hexagonal NaAuTe [#194] by DFT (PBE) -> enthalpy of formation -0.54 eV atom⁻¹
In4AlAs5 [R3m] by DFT (PBE) -> enthalpy of formation -0.27 eV atom⁻¹
trigonal In<sub>2</sub>PBi [#156] by DFT (PBEsol) -> enthalpy of formation 0.02 eV atom⁻¹
trigonal Mo<sub>4</sub>SeTe<sub>7</sub> [#156] by DFT-LDA (remark: doubtful: it includes the strain energy of another functional's geometry) -> enthalpy of formation -0.33 eV atom⁻¹
tetragonal SnCdO<sub>2</sub> [#99] by DFT-LDA (remark: doubtful: it includes the strain energy of another functional's geometry) -> enthalpy of formation -1.20 eV atom⁻¹
cubic Mo<sub>3</sub>Ni [#221] by DFT (PBE) -> enthalpy of formation 0.11 eV atom⁻¹
monoclinic ZrCoGe<sub>2</sub>Si<sub>2</sub> [#5] by MACE-MPA-0 (machine-learned potential) -> enthalpy of formation -0.12 eV atom⁻¹
Mg3S2Te [P3m1] by DFT-LDA -> enthalpy of formation -1.24 eV atom⁻¹
HfTaTiO6 [Imm2] by DFT (PBE) -> enthalpy of formation -2.86 eV atom⁻¹
tetragonal Sc<sub>2</sub>InAlN<sub>4</sub> [#119] by PET-MAD-S 1.6 (machine-learned potential) -> enthalpy of formation -1.34 eV atom⁻¹
HfMoSe2Te2, 2D form by DFT (PBEsol) -> enthalpy of formation -0.59 eV atom⁻¹
trigonal Pb<sub>2</sub>HgSeTe<sub>2</sub> [#156] by DFT (PBEsol) -> enthalpy of formation -0.16 eV atom⁻¹
monoclinic W<sub>3</sub>MoSe<sub>3</sub>Te<sub>5</sub> [#6] by DFT (r2SCAN) (remark: doubtful: it includes the strain energy of another functional's geometry) -> enthalpy of formation -0.31 eV atom⁻¹
triclinic Al<sub>4</sub>AsPSb<sub>2</sub> [#1] by PW91 (remark: doubtful: it includes the strain energy of another functional's geometry) -> enthalpy of formation -0.37 eV atom⁻¹
cubic CsPbBr3 [Pm-3m] by DFT-LDA -> enthalpy of formation -1.55 eV atom⁻¹
tetragonal Na<sub>4</sub>ReN<sub>2</sub>S [#123] by DFT (r2SCAN) -> enthalpy of formation -0.52 eV atom⁻¹
trigonal Zr<sub>2</sub>CN [#156] by DFT-LDA (remark: doubtful: it includes the strain energy of another functional's geometry) -> enthalpy of formation -1.61 eV atom⁻¹
orthorhombic Li<sub>4</sub>Cu<sub>4</sub>PAs<sub>3</sub> [#38] by MACE-MPA-0 (machine-learned potential) -> enthalpy of formation -0.38 eV atom⁻¹
trigonal CdHg<sub>3</sub>S<sub>4</sub> [#156] by PET-OMat-S+D3(BJ) (machine-learned potential) -> enthalpy of formation -0.31 eV atom⁻¹
monoclinic AuCrO<sub>2</sub> [#12] by DFT-LDA (remark: doubtful: it includes the strain energy of another functional's geometry) -> enthalpy of formation -1.52 eV atom⁻¹
In4P2AsSb [Pmm2] by DFT-LDA (remark: doubtful: it includes the strain energy of another functional's geometry) -> enthalpy of formation -0.15 eV atom⁻¹
rhombohedral CrMoC<sub>2</sub> [#166] by DFT (PBE) -> enthalpy of formation 0.08 eV atom⁻¹
B2 RuGa [Pm-3m] by DFT (PBE) -> enthalpy of formation -0.29 eV atom⁻¹; vs measured: formation enthalpy = -70.8 kJ/mol (powder, high-temperature direct synthesis calorimetry)
trigonal SnSi<sub>5</sub> [#156] by PBE+D2 (remark: doubtful: it includes the strain energy of another functional's geometry) -> enthalpy of formation 0.10 eV atom⁻¹